Calculated properties

When nickel aluminum carbide (Ni9Al3C) (#123) (-2.4% (001) biaxial strain) is calculated with PET-OMat-S (machine-learned potential), the volume is 11 Å³ per atom.

We ran DFT-PBE on intermetallic FePd (#166) (-1% (10-10) biaxial strain) and found that its volume is 14 Å³ per atom.

When intermetallic Ni3Cu3Al2 (#115) (-1.5% (110) biaxial strain) is calculated with PET-OMat-S (machine-learned potential), the volume is 12 Å³ per atom.

We ran DFT-r2SCAN on barium strontium hafnium oxide (BaSrHf2O6) (#123) (under +1.2% shear between [110] and [001]) and found that its mean nearest-neighbor separation is 2.228 Å, its min. Hf–1NN distance is 2.040 Å and its longest Hf bond length in the first coordination shell is 2.094 Å.

We ran DFT-PBE on intermetallic RhNiAl2 (#123) (under uniaxial strain of +2.4% in the [001] direction) and found that its mean density of states in a window of roughly ±0.2 eV centred on EF is 0.419 states/eV per atom, its average Fermi velocity is 4.758 10⁵ m/s, its elastic strain energy is 2.400 meV/atom and its σ (uniaxial, tension positive) is 2.443 GPa.

We ran DFT-r2SCAN on HfVSe4 (Pc) (remark: doubtful: it includes the strain energy of another functional's geometry) and found that its formation energy from the elements is -1.0 eV atom⁻¹.

We ran DFT-PBE on SnGe4Si (#156) (-2.25% (11-20) biaxial strain) and found that its volume is 24 Å³ per atom.

We ran DFT (LDA) on Sn3GeSi2N8 (Pm) (+1.5% biaxial strain in the (100) plane) and found that its theoretical band gap is 1.4 eV.

When lithium chromium nickel oxide (Li4CrNi3O8) (#166) is calculated with PBE+U, the volume is 9 Å³ per atom.

We ran HSE06@PBE on a sheet of BiSbTe3 (biaxial in-plane strain ε = +0.75%) and found that its VBM depth below vacuum is 5.4 eV.

When Ge3Si7 (#8) (+1% (100) biaxial strain) is calculated with GFN1-xTB (tight binding), the volume is 23 Å³ per atom.

We ran PBE0@PBE on InGa3PAs3 (#6) (under uniaxial strain of -2.25% in the [010] direction, other dimensions fixed) and found that its theoretical band gap is 1.7 eV.

We ran DFT-PBE on lanthanum gallium aluminum oxide (LaGaAl2O6) (#146) and found that its lowest q = 0 optical phonon frequency ν_opt (minus sign if imaginary) is 120.1 cm-1.

We ran DFT-PBE on barium titanium tin oxide (Ba2TiSnO6) (#225) and found that its volume is 14 Å³ per atom.

We ran DFT-PBEsol on SnGeSi14 (#111) (under uniaxial strain of +1.5% in the [001] direction) and found that its volume is 21 Å³ per atom.

We ran HSE06@PBE on a sheet of gallium selenide (GaSe) (biaxial in-plane strain ε = -2%) and found that its CBM depth below vacuum is 3.1 eV.

We ran DFT-PBE on lithium vanadium tantalum oxide (Li2VTaO6) (#146) and found that its volume is 11 Å³ per atom.

When hafnium zirconium nitride (Hf2ZrN2) (#160) is calculated with SevenNet-0 (machine-learned potential) (remark: without LO-TO splitting), the top zone-centre optical mode is 557 cm-1.

We ran DFT (LDA) on intermetallic PrHg2 (#191) (remark: not the ground state; doubtful) and found that its mean density of states in a window of roughly ±0.2 eV centred on EF is 4.184 states/eV per atom, its average Fermi velocity is 0.767 10⁵ m/s and its spin polarisation of the electronic states near the Fermi level is 87.78 %.

When a sheet of CaZnCl4 (+0.75% biaxial strain in its plane) is calculated with DFT-PBE, the mean nearest-neighbor separation is 2.550 Å, the vertical height h between the lowest and highest atoms is 2.805 Å, the min. Cl–1NN distance is 2.477 Å and the longest Cl bond length in the first coordination shell is 2.756 Å.

We ran optB88-vdW on rhombohedral perovskite LaAlO3 and found that its volume is 11 Å³ per atom. As measured, it has a volume of 10.85 Å³/atom (diffraction).

We ran DFT-HSE06 on Hf3ZrS6Se2 (Pm) (+4.5% biaxial strain in the (001) plane, other dimensions held) and found that its theoretical band gap is 1.6 eV.

When BaHgGeSe4 (#40) (under +1.8% shear between [001] and [010]) is calculated with DFT-r2SCAN, the mean nearest-neighbor separation is 2.531 Å, the min. Se–1NN distance is 2.326 Å and the longest Se bond length in the first coordination shell is 2.573 Å.

We ran MACE-MPA-0 (machine-learned potential) on GeTiO3 (#38) (P = 4 GPa) and found that its volume is 12 Å³ per atom.

When lanthanum tantalum oxide (LaTaO4) (#13) (under +4.5% shear between [001] and [010]) is calculated with AM05, the theoretical smallest valence-to-conduction band gap at the same k-point is 4.046 eV.

When Li2HgGeO4 (#20) is calculated with DFT-PBE, the mean clamped-ion dielectric constant is 3.930 and the long-wavelength index of refraction (isotropic average) is 1.982.

When scandium aluminum oxide (ScAlO3) (#155) is calculated with DFT-PBEsol (remark: doubtful), the direction-averaged hole mass mh (harmonic mean) is 1.732 mₑ.

When barium strontium titanium oxide (BaSrTi2O6) (#123) (+1.5% (001) biaxial strain) is calculated with rigid-ion Morse (force field), the volume is 13 Å³ per atom.

We ran rigid-ion Morse (force field) on delafossite CuAlO2 (#166) (+1.2% (0001) biaxial strain) and found that its volume is 10 Å³ per atom. Measurements on unstrained CuAlO2 (R-3m) find a volume of 10.04 Å³/atom (diffraction).

We ran DFT-PBEsol on a sheet of InS (+1.5% uniaxial strain along a shortest lattice vector) (remark: without LO-TO splitting) and found that its top zone-centre optical mode is 287 cm-1.

When rock-salt PbTe (under uniaxial strain of +1.5% in the [001] direction) is calculated with HSE03, the theoretical smallest valence-to-conduction band gap at the same k-point is 1.103 eV. In experiments on unstrained PbTe (rocksalt, Fm-3m), the smallest direct gap is 0.32 eV (300 K, direct).

When intermetallic AgInCuSn (#6) is calculated with PET-MAD-S 1.6 (machine-learned potential), the volume is 20 Å³ per atom.